beta-magnesium molybdate by HSE06 hybrid DFT -> calculated band gap E_g 5.18 eV [experiment: optical gap = 4.97 eV (the energy at which the edge's Urbach tails converge, from 100 to 500 K, by optical absorption, on a single crystal)]
tetragonal NiZn₅As₄ in P4̄2m, (111) face by PET-MAD, on structures that it relaxed and DFT didn't (remark: on the NiZn3 side of (111), next to As and Ni) -> machine-learned force field (MLFF) energy of side-by-side H₂ dissociation products at MLFF-optimized geometries 0.70 eV
tetragonal CuBe₃ in P4̄m2, (201) face by r2SCAN meta-GGA -> specific surface energy 2.48 J m-2
Na13Nb4O17 in P-1 by r2SCAN meta-GGA -> compression modulus 73 GPa